Calculated properties

Q: What does DFT-PBE give for AlMgTlF<sub>6</sub> in Imma?
A: The density is 4.70 g/cm³, the energy above competing phases is -23 meV/atom and the cohesive energy is 4.72 eV/atom.

Task: estimate the r2SCAN+U result for V<sub>2</sub>CoO<sub>6</sub> in I4/mmm.
Answer: volume 27.2 Å³/atom
Measurements on V2CoO6 (C2) find a volume of 11.12 Å³/atom (diffraction).

Task: estimate the DFT-PBE result for Tl<sub>3</sub>SbS<sub>3</sub> in R3m.
Answer: density 6.48 g/cm³, energy above competing phases 0 meV/atom and cohesive energy 2.90 eV/atom

Task: estimate the r2SCAN+rVV10 result for CdTl<sub>2</sub>Te<sub>2</sub> in R-3m.
Answer: volume 31.6 Å³/atom

Task: estimate the hybrid DFT (HSE06) result for AsBrCa2 in R-3m.
Answer: calculated band gap 2.13 eV

Task: estimate the r2SCAN+rVV10 result for NbInI<sub>6</sub> in R-3.
Answer: formation energy -0.53 eV/atom

Q: What does r2SCAN+D4 give for Li2ZrSiO5 in P4/nmm?
A: The magnetic moment is 0.00 μB/atom.

Q: What does PBE0 give for Na2CO2(C2O4) in P-1?
A: The calculated least direct gap is 6.23 eV, the density is 2.10 g/cm³ and the energy above competing phases is 54 meV/atom.

Task: estimate the DFT (r2SCAN) result for Li4Cu7S7 in P3m1.
Answer: density 4.24 g/cm³, cohesive energy 3.66 eV/atom and states at Fermi level 0.402 per eV per atom

Task: estimate the DFT (r2SCAN) result for EuZrB<sub>2</sub>O<sub>6</sub> in R-3 (remark: the magnetic order is undecided).
Answer: magnetic moment 0.70 μB/atom

Q: What does DFT-PBEsol give for BiLaRa<sub>2</sub>O<sub>6</sub> in C2/m?
A: The density is 8.61 g/cm³.

Task: estimate the DFT (r2SCAN) result for cubic ZrO<sub>2</sub>.
Answer: density 6.21 g/cm³, energy above competing phases 56 meV/atom and cohesive energy 7.48 eV/atom
Experimentally, it has a density of 6.09 g/cm³ (cubic, theoretical (fully dense)). Experimentally, ZrO2 (phase not stated) has a cohesive energy of 7.7 eV per atom (heat of atomization, solid oxide).